DFT results

We ran PW91 on K2CuMnF6 (No. 225) and found that its density of states within about 0.2 eV of the Fermi level is 0.174 states/eV per atom, its spin polarisation near the Fermi level is 100 % and its largest spin moment on one atom is 4.062 μB.

When In2AuSn (P-3m1) is calculated with DFT (PBE), the computed band gap is 0.00 eV.

When LuPd2 (No. 139) is calculated with DFT-LDA, the density of states within about 0.2 eV of the Fermi level is 0.592 states/eV per atom.

We ran PW91 on MnZnS2 (Cm) (-1.5% biaxial strain in the (010) plane) and found that its net magnetic moment is 0.00 μB/atom.

We ran PET-OMat-S (machine-learned potential) on Li2TaNbO6 (No. 146) (-1% [0001] uniaxial strain) and found that its volume is 10.9 Å³/atom.

When 2H-stannic sulfide (No. 164) (-0.8% (0001) biaxial strain) is calculated with DFT-LDA, the energy relative to the unstrained cell is 1.356 meV/atom and the mean in-plane stress, positive in tension is -1.284 GPa.

When NiCl2 (P-3m1) is calculated with MACE-MPA-0 (machine-learned potential) (remark: doubtful: it includes the strain energy of another functional's geometry), the formation energy is -0.68 eV/atom. Measurements on NiCl2 (R-3m) find a formation enthalpy of -305.3 kJ/mol, or -1.055 eV/atom (298 K).

We ran PBE+D3(BJ) on Ga2PSb (P-4m2) (+1% biaxial strain in the (001) plane) and found that its energy relative to the unstrained cell is 1.554 meV/atom and its mean in-plane stress, positive in tension is 1.014 GPa.

We ran DFT-LDA on In6GaAlN8 (No. 156) (+1.5% (0001) biaxial strain) and found that its lattice constant a is 6.911 Å, its lattice constant c is 5.466 Å, its density is 6.592 g/cm³, its mean distance to the nearest neighbour is 2.001 Å, its shortest distance from Al to its first shell of neighbours is 1.878 Å and its longest distance from Al to its first shell of neighbours is 1.926 Å.

We ran DFT (PBEsol) on RuIr (P4/mmm) (+0.75% biaxial strain in the (001) plane) and found that its lattice constant a is 2.704 Å, its lattice constant c is 3.780 Å, its density is 17.62 g/cm³, its mean distance to the nearest neighbour is 2.689 Å, its shortest distance from Ru to its first shell of neighbours is 2.689 Å and its longest distance from Ru to its first shell of neighbours is 2.704 Å.

We ran rSCAN on MoNiSi (No. 216) and found that its density of states within about 0.2 eV of the Fermi level is 0.439 states/eV per atom, its mean Fermi velocity is 1.749 10⁵ m/s, its spin polarisation near the Fermi level is 34.87 % and its largest spin moment on one atom is 1.325 μB.

When stannous telluride (No. 225) (at the lattice parameters of GeTe) is calculated with DFT (PBE) (remark: doubtful), the density of states within about 0.2 eV of the Fermi level is 0.112 states/eV per atom.

When SnGe3Si2N8 (No. 6) is calculated with TPSS, the mean electron effective mass is 0.30 m_e.

When a sheet of TiSnS4 (+2.4% biaxial strain in its plane) is calculated with DFT (r2SCAN), the electron affinity is 6.44 eV.

When InB2P3 (No. 146) (-1% (11-20) biaxial strain) is calculated with MACE-MPA-0+D3(BJ) (machine-learned potential), the energy relative to the unstrained cell is 1.682 meV/atom and the mean in-plane stress, positive in tension is -1.741 GPa.

When Sr2CoMoO6 (No. 225) is calculated with PET-OMat-S (machine-learned potential), the volume is 12.7 Å³/atom.

We ran DFT (PBEsol) on HfNiSi4 (No. 13) and found that its density of states within about 0.4 eV of the Fermi level is 0.316 states/eV per atom.

We ran HSEsol on ScAlN2 (P3m1) (at 5 GPa) and found that its computed band gap is 4.62 eV.

When NaBiTe2 (No. 156) is calculated with DFT-LDA (remark: doubtful), the mean electron effective mass is 0.47 m_e.

We ran PET-OMat-S (machine-learned potential) on Mg2ZrSnS6 (No. 146) and found that its volume is 21.6 Å³/atom.

We ran SevenNet-0 (machine-learned potential) on TiVCr2C2 (No. 99) and found that its shear modulus (Hill average) is 67.79 GPa, its Young's modulus (Hill average) is 189.3 GPa, its elastic constant C11 is 424.2 GPa, its elastic constant C12 is 305.4 GPa, its elastic constant C13 is 224.7 GPa and its elastic constant C33 is 398.6 GPa.

We ran GW (G0W0@PBE) on InGa3Se2S2 (No. 156) (+2% [11-20] uniaxial strain) and found that its computed band gap is 1.45 eV.

When M-type LuTaO4 (C2/c) is calculated with MACE-MPA-0 (machine-learned potential), the volume is 12.0 Å³/atom. Experimentally, LuTaO4 (P2/c) has a volume of 11.92 Å³/atom (diffraction).

When Cu4C2N3F3 (P-62m) is calculated with PBE+D3(BJ), the volume is 13.0 Å³/atom.